Relaxed structures from a DFT study of Ce on Ta's site in LiTaO3 (R3c)

They can include metastable forms and reference structures, such as a clean host or a free molecule. Learned potentials proposed many of the starting structures, and made any amorphous part.

A periodic cell (CeLi16O48Ta15, charge +1), relaxed in DD-RSH-CAM with forces of up to 0.17 eV/Å left:
80
Lattice="5.1374 -8.8982 0 -5.1374 -8.8982 0 -5.1374 -2.9661 -9.201" pbc="T T T"
Li -5.131 -3.04 -9.182
Li -5.152 -11.891 -9.113
Ta -5.111 -14.88 -8.482
Ta -7.677 -10.367 -8.451
Ta -5.188 -6.017 -8.512
Ta -2.572 -10.439 -8.4
Li -7.664 -13.412 -7.871
O -4.468 -4.465 -7.702
O -6.789 -15.124 -7.564
O -4.175 -19.417 -7.529
O -4.119 -16.163 -7.509
O -1.647 -15.069 -7.499
O -4.558 -13.351 -7.483
O -1.597 -11.763 -7.514
O -4.198 -10.681 -7.471
O -7.06 -8.873 -7.472
O -4.153 -7.277 -7.537
O -6.747 -11.729 -7.436
O -1.947 -8.895 -7.446
Li -2.579 -13.372 -6.816
Li -5.147 -8.971 -6.847
Li 0.028 -8.911 -6.845
Ta -2.587 -16.308 -6.162
Ta -2.569 -7.466 -6.242
Ta -5.178 -11.967 -6.12
Ce 0.119 -11.933 -6.084
O -3.335 -5.875 -5.289
O -3.645 -17.589 -5.208
O -3.212 -14.819 -5.182
O -3.528 -12.148 -5.174
O -5.72 -10.378 -5.205
O -3.61 -8.698 -5.209
O -6.129 -7.708 -5.163
O -1.02 -7.551 -5.164
O -6.118 -13.266 -5.095
O -1.062 -13.341 -5.122
O -0.714 -10.222 -5.142
Li -2.405 -18.93 -4.659
Li -2.61 -10.413 -4.616
Li -5.045 -14.882 -4.526
Li -0.12 -14.938 -4.499
O -3.071 -2.876 -4.454
Ta -5.109 -8.94 -3.868
Ta -0.085 -8.894 -3.864
Ta -2.575 -4.82 -3.919
Ta -2.567 -13.379 -3.836
O -2.304 -2.91 -3.219
O -1.662 -18.094 -2.941
O 0.939 -13.697 -2.913
O -4.212 -13.619 -2.868
O -1.924 -11.845 -2.896
O -4.122 -10.242 -2.907
O -1.685 -9.088 -2.853
O -4.539 -7.434 -2.877
O 0.624 -7.35 -2.904
O -1.58 -14.691 -2.839
O 0.893 -10.124 -2.8
O -1.577 -5.884 -2.821
Li -2.559 -16.32 -2.303
Li 0.04 -11.955 -2.275
Li -4.963 -11.907 -2.169
Li -2.603 -7.489 -2.137
Ta -2.557 -10.401 -1.594
Ta 2.473 -10.311 -1.57
Ta -0.018 -14.897 -1.536
Ta 0.066 -6.011 -1.533
O -0.641 -4.447 -0.652
O -1.008 -1.846 -0.744
O -1.017 -16.185 -0.568
O -0.596 -13.34 -0.609
O -3.589 -11.715 -0.642
O 1.521 -11.703 -0.644
O -3.158 -8.914 -0.552
O 1.913 -8.855 -0.583
O -3.482 -6.213 -0.617
O -0.996 -10.631 -0.52
O -0.973 -7.276 -0.549
O 1.658 -6.187 -0.55
Li -2.555 -13.351 -0.039
Li -2.585 -4.483 -0.047

A periodic cell (CeLi16O48Ta15, net moment 1 μB), relaxed in DD-RSH-CAM with forces of up to 0.21 eV/Å left:
80
Lattice="5.1374 -8.8982 0 -5.1374 -8.8982 0 -5.1374 -2.9661 -9.201" pbc="T T T"
Li -5.12 -11.886 -9.186
Li -2.571 -7.43 -9.18
Ta -5.15 -14.835 -8.494
Ta -7.672 -10.363 -8.495
Ta -2.606 -10.366 -8.493
Ta -5.115 -5.953 -8.488
O -4.207 -19.314 -7.64
O -1.682 -11.757 -7.616
O -4.388 -4.448 -7.641
O -4.098 -16.079 -7.506
O -6.762 -15.069 -7.528
O -1.595 -15.013 -7.484
O -4.552 -13.276 -7.548
O -6.713 -11.651 -7.48
O -4.211 -10.596 -7.508
O -1.947 -8.856 -7.517
O -7.064 -8.822 -7.533
O -4.114 -7.243 -7.516
Li -2.688 -13.372 -7.032
Li -5.146 -17.664 -6.91
Li -7.65 -13.387 -6.896
Li -5.115 -8.9 -6.893
Ta -2.545 -16.321 -6.183
Ta -5.122 -11.89 -6.164
Ce 0.048 -11.784 -6.229
Ta -2.555 -7.415 -6.171
O -3.577 -17.577 -5.216
O -3.126 -14.759 -5.209
O -6.079 -13.189 -5.187
O -3.461 -12.119 -5.236
O -5.72 -10.35 -5.199
O -3.571 -8.694 -5.198
O -6.064 -7.67 -5.217
O -0.93 -7.574 -5.213
O -3.163 -5.874 -5.232
O -0.974 -13.527 -5.069
O -0.746 -10.167 -5.137
O -3.305 -3.139 -5.146
Li -2.592 -10.373 -4.563
Li -0.043 -5.96 -4.574
Li -7.657 -10.358 -4.527
Li -5.003 -6.117 -4.503
Ta -5.141 -8.924 -3.889
Ta -0.025 -8.884 -3.863
Ta -2.575 -4.42 -3.875
Ta -2.663 -13.386 -3.781
O 0.897 -13.575 -2.966
O -1.922 -11.826 -2.971
O -1.621 -18.048 -2.926
O -4.272 -13.521 -2.882
O -4.101 -10.184 -2.916
O 1.016 -10.171 -2.919
O -4.561 -7.35 -2.948
O 0.618 -7.303 -2.937
O -1.568 -5.752 -2.895
O -1.662 -14.637 -2.775
O -1.617 -9.074 -2.843
O -1.942 -2.944 -2.846
Li 0.004 -11.859 -2.252
Li -2.595 -7.388 -2.295
Li 2.526 -7.432 -2.241
Li -0.034 -2.945 -2.208
Ta -0.006 -14.847 -1.571
Ta -2.567 -10.374 -1.577
Ta 2.567 -10.377 -1.574
Ta -0.037 -5.947 -1.585
O -3.575 -11.708 -0.671
O 1.932 -8.825 -0.667
O -3.475 -6.15 -0.684
O -1.001 -16.129 -0.606
O -0.587 -13.302 -0.604
O 1.551 -11.661 -0.608
O -0.938 -10.624 -0.624
O -3.175 -8.867 -0.608
O -1.003 -7.249 -0.608
O 1.604 -6.154 -0.613
O -0.626 -4.41 -0.607
O -0.94 -1.713 -0.625
Li -5.148 -8.916 -0.085
Li -2.566 -4.433 -0.017

A periodic cell (CeLi16O48Ta15, charge -1), relaxed in DD-RSH-CAM with forces of up to 0.16 eV/Å left:
80
Lattice="5.1374 -8.8982 0 -5.1374 -8.8982 0 -5.1374 -2.9661 -9.201" pbc="T T T"
Li 0.002 -11.859 -9.185
Li -7.691 -7.411 -9.185
Li -2.566 -7.424 -9.195
Ta -5.137 -14.829 -8.482
Ta -7.681 -10.359 -8.495
Ta -2.597 -10.37 -8.49
Ta -5.13 -5.961 -8.493
O -4.201 -19.369 -7.64
O -1.671 -11.745 -7.632
O -4.398 -4.471 -7.636
O -4.122 -16.12 -7.521
O -6.76 -15.059 -7.522
O -1.621 -15.063 -7.509
O -4.523 -13.299 -7.525
O -6.692 -11.665 -7.506
O -4.212 -10.594 -7.52
O -1.956 -8.851 -7.514
O -7.072 -8.842 -7.524
O -4.124 -7.245 -7.516
Li -5.152 -17.754 -6.897
Li -7.659 -13.351 -6.874
Li -2.583 -13.377 -6.882
Li -5.138 -8.895 -6.895
Ta -2.587 -16.312 -6.169
Ta -5.125 -11.881 -6.17
Ta -2.556 -7.401 -6.168
Ce 0.003 -11.859 -6.139
O -3.587 -17.626 -5.226
O -3.247 -14.831 -5.199
O -1.095 -13.386 -5.158
O -6.077 -13.189 -5.2
O -3.491 -12.088 -5.222
O -5.725 -10.341 -5.208
O -0.773 -10.154 -5.153
O -3.581 -8.682 -5.202
O -6.096 -7.656 -5.203
O -0.947 -7.562 -5.194
O -3.191 -5.867 -5.231
O -3.266 -3.144 -5.151
Li -2.618 -10.359 -4.553
Li -7.657 -10.341 -4.553
Li -5.126 -5.986 -4.571
Li 0 -5.927 -4.536
Ta -2.55 -13.366 -3.871
Ta -5.137 -8.898 -3.889
Ta -0.026 -8.903 -3.871
Ta -2.56 -4.421 -3.867
O -1.623 -18.04 -2.927
O -4.218 -13.576 -2.925
O 0.937 -13.557 -2.93
O -1.939 -11.82 -2.93
O -4.108 -10.18 -2.925
O 1.007 -10.2 -2.924
O -4.535 -7.361 -2.929
O 0.628 -7.352 -2.923
O -1.543 -5.759 -2.923
O -1.594 -14.65 -2.839
O -1.617 -9.086 -2.839
O -1.919 -2.946 -2.84
Li -2.564 -7.386 -2.259
Li 2.546 -7.421 -2.255
Li 0.026 -2.981 -2.259
Li 0 -11.862 -2.24
Ta 0.003 -14.835 -1.577
Ta -2.57 -10.379 -1.577
Ta 2.574 -10.379 -1.574
Ta 0.002 -5.93 -1.616
O -3.583 -11.71 -0.669
O 1.931 -8.829 -0.672
O -3.475 -6.143 -0.671
O -0.999 -16.113 -0.611
O -0.595 -13.298 -0.613
O 1.553 -11.662 -0.606
O -0.945 -10.619 -0.607
O -3.181 -8.867 -0.612
O -1.005 -7.227 -0.632
O 1.625 -6.153 -0.629
O -0.613 -4.409 -0.632
O -0.951 -1.701 -0.605
Li -0.004 -8.887 -0.002

A periodic cell (CeLi16O48Ta15, charge -2, net moment 1 μB), relaxed in DD-RSH-CAM:
80
Lattice="5.1374 -8.8982 0 -5.1374 -8.8982 0 -5.1374 -2.9661 -9.201" pbc="T T T"
Li -7.671 -7.416 -9.196
Li 0.004 -11.856 -9.129
Ta -5.134 -14.836 -8.483
Ta -7.684 -10.361 -8.488
Ta -2.596 -10.383 -8.488
Ta -5.12 -5.964 -8.488
O -4.195 -19.331 -7.684
O -1.711 -11.772 -7.678
O -4.354 -4.503 -7.682
O -4.123 -16.13 -7.526
O -6.764 -15.059 -7.53
O -1.627 -15.071 -7.512
O -4.515 -13.304 -7.533
O -6.682 -11.674 -7.506
O -4.22 -10.594 -7.521
O -7.06 -8.84 -7.526
O -1.955 -8.848 -7.513
O -4.124 -7.263 -7.517
Li -2.568 -13.396 -6.901
Li -7.665 -13.339 -6.894
Li -5.134 -8.902 -6.913
Li -0.03 -8.884 -6.891
Ta -2.595 -16.312 -6.165
Ta -5.119 -11.899 -6.168
Ta -2.544 -7.395 -6.167
Ce 0.007 -11.874 -6.077
O -3.586 -17.641 -5.231
O -3.29 -14.86 -5.197
O -6.029 -13.219 -5.191
O -3.473 -12.09 -5.229
O -5.709 -10.347 -5.205
O -3.581 -8.675 -5.196
O -6.1 -7.668 -5.199
O -0.945 -7.515 -5.19
O -3.197 -5.86 -5.239
O -1.146 -13.522 -5.136
O -0.842 -10.041 -5.144
O -3.126 -3.133 -5.131
Li -7.645 -10.333 -4.551
Li -2.626 -10.341 -4.551
Li -5.124 -6.009 -4.568
Li 0.006 -5.931 -4.511
Ta -2.536 -13.382 -3.876
Ta -5.135 -8.904 -3.894
Ta -0.038 -8.91 -3.876
Ta -2.553 -4.41 -3.877
O -1.624 -18.051 -2.932
O -4.227 -13.581 -2.93
O 0.928 -13.557 -2.948
O -1.921 -11.82 -2.947
O -4.1 -10.185 -2.931
O 1.008 -10.218 -2.943
O -4.537 -7.361 -2.935
O 0.636 -7.345 -2.929
O -1.536 -5.774 -2.925
O -1.611 -14.663 -2.798
O -1.614 -9.074 -2.807
O -1.903 -2.964 -2.8
Li 0.002 -11.868 -2.249
Li -2.549 -7.378 -2.25
Li 2.532 -7.423 -2.247
Li 0.032 -3.005 -2.25
Ta 0.005 -14.843 -1.578
Ta -2.569 -10.381 -1.575
Ta 2.581 -10.384 -1.574
Ta 0.004 -5.937 -1.629
O -3.579 -11.734 -0.696
O 1.917 -8.825 -0.697
O -3.459 -6.139 -0.693
O -0.989 -16.119 -0.607
O -0.59 -13.299 -0.615
O 1.55 -11.665 -0.606
O -0.942 -10.627 -0.607
O -3.182 -8.877 -0.612
O -1.004 -7.234 -0.636
O 1.629 -6.158 -0.633
O -0.612 -4.412 -0.637
O -0.953 -1.7 -0.604
Li -0.008 -8.881 -0.003
Li 2.566 -4.478 -0.007

A periodic cell (CeLi16O48Ta15, net moment 1 μB), relaxed in DD-RSH-CAM with forces of up to 0.18 eV/Å left:
80
Lattice="5.1374 -8.8982 0 -5.1374 -8.8982 0 -5.1374 -2.9661 -9.201" pbc="T T T"
Li -5.119 -11.868 -9.171
Li -2.556 -7.431 -9.175
Ta -5.137 -14.829 -8.469
Ta -7.698 -10.404 -8.496
Ta -2.599 -10.358 -8.491
Ta -5.109 -5.965 -8.513
O -4.209 -19.374 -7.603
O -1.612 -15.085 -7.564
O -1.663 -11.749 -7.632
O -4.409 -4.46 -7.634
O -4.105 -16.093 -7.494
O -6.761 -15.058 -7.518
O -4.524 -13.288 -7.516
O -6.7 -11.664 -7.493
O -4.21 -10.604 -7.513
O -7.049 -8.855 -7.522
O -1.957 -8.848 -7.513
O -4.112 -7.246 -7.526
Li -2.604 -13.399 -6.958
Li -5.157 -17.73 -6.879
Li -7.661 -13.361 -6.876
Li -5.087 -8.915 -6.888
Ta -2.505 -16.379 -6.24
Ta -5.117 -11.88 -6.151
Ce -0.002 -11.862 -6.17
Ta -2.559 -7.398 -6.168
O -3.575 -17.559 -5.221
O -3.066 -14.734 -5.243
O -1.208 -13.552 -5.236
O -6.089 -13.187 -5.189
O -3.489 -12.069 -5.187
O -5.729 -10.341 -5.201
O -0.734 -10.156 -5.163
O -3.572 -8.688 -5.2
O -6.054 -7.674 -5.222
O -0.941 -7.563 -5.198
O -3.196 -5.865 -5.233
O -3.31 -3.152 -5.158
Li -2.602 -10.334 -4.566
Li -7.667 -10.353 -4.538
Li -5.103 -6.046 -4.529
Li -0.043 -5.926 -4.533
Ta -5.13 -8.915 -3.878
Ta -0.021 -8.883 -3.868
Ta -2.571 -4.422 -3.868
Ta -2.615 -13.337 -3.779
O 0.906 -13.567 -2.952
O -1.619 -18.039 -2.925
O -4.261 -13.55 -2.923
O -1.882 -11.801 -2.949
O -4.088 -10.186 -2.921
O 1.02 -10.173 -2.929
O -4.551 -7.352 -2.929
O 0.632 -7.309 -2.947
O -1.565 -5.762 -2.907
O -1.944 -2.941 -2.852
O -1.62 -14.62 -2.802
O -1.613 -9.075 -2.843
Li -2.589 -7.382 -2.294
Li 2.548 -7.419 -2.26
Li -0.019 -2.955 -2.25
Li 0.036 -11.85 -2.227
Ta 0 -14.833 -1.559
Ta -2.554 -10.374 -1.572
Ta 2.573 -10.367 -1.571
Ta -0.025 -5.955 -1.592
O -3.566 -11.714 -0.682
O 1.933 -8.819 -0.667
O -3.475 -6.148 -0.656
O -1.006 -16.115 -0.607
O -0.583 -13.291 -0.599
O 1.545 -11.652 -0.612
O -0.939 -10.607 -0.601
O -3.187 -8.864 -0.602
O -1.011 -7.25 -0.616
O 1.613 -6.152 -0.622
O -0.614 -4.409 -0.643
O -0.937 -1.71 -0.629
Li 5.109 -8.907 -0.017
Li -2.551 -4.421 -0.048

A periodic cell (CeLi16O48Ta15, net moment 1 μB), relaxed in HSE06 with forces of up to 0.14 eV/Å left:
80
Lattice="5.1374 -8.8982 0 -5.1374 -8.8982 0 -5.1374 -2.9661 -9.201" pbc="T T T"
Li -5.12 -11.884 -9.178
Li -2.573 -7.429 -9.176
Ta -5.151 -14.836 -8.493
Ta -7.679 -10.368 -8.489
Ta -2.601 -10.364 -8.488
Ta -5.116 -5.951 -8.487
O -4.219 -19.306 -7.635
O -4.536 -13.274 -7.55
O -1.684 -11.771 -7.613
O -4.371 -4.442 -7.637
O -4.104 -16.096 -7.507
O -6.774 -15.054 -7.531
O -1.608 -15.005 -7.493
O -6.712 -11.667 -7.484
O -4.219 -10.584 -7.51
O -7.047 -8.82 -7.538
O -1.931 -8.848 -7.521
O -4.121 -7.256 -7.517
Li -2.682 -13.376 -7.025
Li -5.146 -17.674 -6.899
Li -7.65 -13.381 -6.889
Li -5.116 -8.901 -6.888
Ta -2.54 -16.328 -6.188
Ta -5.118 -11.89 -6.161
Ce 0.027 -11.812 -6.204
Ta -2.555 -7.416 -6.17
O -3.571 -17.592 -5.219
O -3.14 -14.757 -5.211
O -6.076 -13.202 -5.191
O -3.451 -12.106 -5.235
O -5.738 -10.346 -5.203
O -3.564 -8.709 -5.199
O -6.053 -7.662 -5.22
O -0.919 -7.562 -5.216
O -3.179 -5.868 -5.237
O -3.29 -3.124 -5.158
O -1.001 -13.549 -5.082
O -0.763 -10.165 -5.148
Li -2.594 -10.375 -4.555
Li -0.038 -5.956 -4.563
Li -7.659 -10.353 -4.522
Li -5.009 -6.108 -4.508
Ta -5.141 -8.925 -3.885
Ta -0.024 -8.887 -3.865
Ta -2.575 -4.419 -3.875
Ta -2.644 -13.375 -3.782
O 0.884 -13.558 -2.973
O -1.903 -11.814 -2.968
O -1.634 -18.03 -2.926
O -4.277 -13.509 -2.889
O -4.107 -10.202 -2.918
O 1.01 -10.19 -2.923
O -4.543 -7.347 -2.95
O 0.634 -7.306 -2.941
O -1.571 -5.765 -2.904
O -1.926 -2.938 -2.853
O -1.666 -14.653 -2.776
O -1.628 -9.061 -2.848
Li -2.595 -7.385 -2.286
Li 0.003 -11.858 -2.249
Li 2.524 -7.43 -2.235
Li -0.031 -2.946 -2.203
Ta -0.01 -14.848 -1.57
Ta -2.567 -10.373 -1.575
Ta 2.569 -10.377 -1.571
Ta -0.034 -5.946 -1.585
O -3.567 -11.72 -0.67
O 1.919 -8.823 -0.665
O -3.471 -6.138 -0.682
O -0.996 -16.146 -0.608
O -0.605 -13.297 -0.61
O 1.56 -11.679 -0.61
O -0.925 -10.609 -0.627
O -3.193 -8.861 -0.609
O -0.999 -7.263 -0.611
O 1.614 -6.143 -0.614
O -0.64 -4.405 -0.611
O -0.928 -1.697 -0.624
Li -5.145 -8.915 -0.071
Li -2.565 -4.439 -0.013
